At the PBE+D3(BJ) level, ReSTe in R3m shows an average volume per atom of 19.8 Å3/atom. Experiment gives ReSTe (F-43m) a volume of 21.11 Å³/atom (296 K, diffraction).

At the DFT-PBE level, LaTaP2Cl2 in R-3m shows an average volume per atom of 23.3 Å3/atom.

At the PET-OMat-S (machine-learned potential) level, VTa2NbO8 in Imm2 shows an average volume per atom of 12.0 Å3/atom.

At the PET-OMat-S (machine-learned potential) level, cobalt triantimonide skutterudite shows an average volume per atom of 23.7 Å3/atom. Experiment gives it a volume of 23.69 Å³/atom (diffraction).

According to DFT-PBEsol, WGa2 in P63/mmc has an average volume per atom of 16.6 Å3/atom.

At the DFT-PBEsol level, FeCoB2 in Pmn21 (+0.75% biaxial strain in the (010) plane) shows an average volume per atom of 7.7 Å3/atom.

According to DFT-PBEsol, Ru4SnSi3 in R3 has an average volume per atom of 14.0 Å3/atom.

According to PET-OMat-S (machine-learned potential), SrTiO3 (strontium titanium trioxide) in P63/mmc has an average volume per atom of 12.7 Å3/atom. Measurements on SrTiO3 (Pm-3m) find a volume of 11.91 Å³/atom (diffraction).

At the DFT-r2SCAN level, Co3NiSi8 in Cmmm (+2% uniaxial strain along [010]) shows an average volume per atom of 12.6 Å3/atom.

At the PET-MAD-S 1.6 (machine-learned potential) level, ZrWGe4 in P2 (+1.5% biaxial strain in the (001) plane) shows an average volume per atom of 16.8 Å3/atom.

At the DFT-PBE level, Ni2AgSn in F-43m shows an average volume per atom of 15.1 Å3/atom.

According to PET-OMAD-S+D3(BJ) (machine-learned potential), orthorhombic lanthanum orthotantalate (+1.2% biaxial strain in the (001) plane) has an average volume per atom of 14.0 Å3/atom. When unstrained LaTaO4 (Cmc21) is measured, the volume is 13.72 Å³/atom (diffraction).